With LDA, we obtain for AlBN$_2$ (P-4m2, tetragonal) (shear strain of +2.4% between the [100] and [001] directions) a lowest optical phonon at the zone centre (negative if imaginary) of 435.2 cm⁻¹.
With MACE-MPA-0 (machine-learned potential), we obtain for the Co-Cu-Sn compound CoCuSn (P6$_3$/mmc, hexagonal) a formation energy of 0.13 eV per atom.
Calculations on the lithium cobalt selenide Li$_8$CoSe$_6$ (P6$_3$cm, hexagonal) with PBE (remark: not the ground state) yield a formation energy of -0.94 eV per atom.
Calculations on HfSSe (C2/m, monoclinic) (P = 6 GPa) with PBE+D3(BJ) yield a longest distance from Hf to its first shell of neighbours of 2.623 Å and a change in volume of -11.08 %.
Calculations on ErCo4In6 (I-42m) with PBE yield a volume of 19.6 Å³ per atom.
With PBE, we obtain for the barium iridium manganese oxide Ba$_3$IrMn$_2$O$_9$ (R3m, rhombohedral) a net magnetic moment of 0.07 μB per atom.
Calculations on the sodium tin nitride NaSnN (P6$_3$mc, hexagonal) (-2% strain applied along the [0001] axis) with PET-MAD-S 1.6 (machine-learned potential) yield a volume of 17.3 Å³ per atom. As measured, unstrained NaSnN (P63mc) has a volume of 17.44 Å³/atom (220 K, diffraction).
Calculations on Li2SrTa2Te7 (I4/mmm) with PBEsol yield a lattice constant a of 5.597 Å, a lattice constant c of 20.91 Å, a density of 6.879 g/cm³ and a mean distance to the nearest neighbour of 2.815 Å.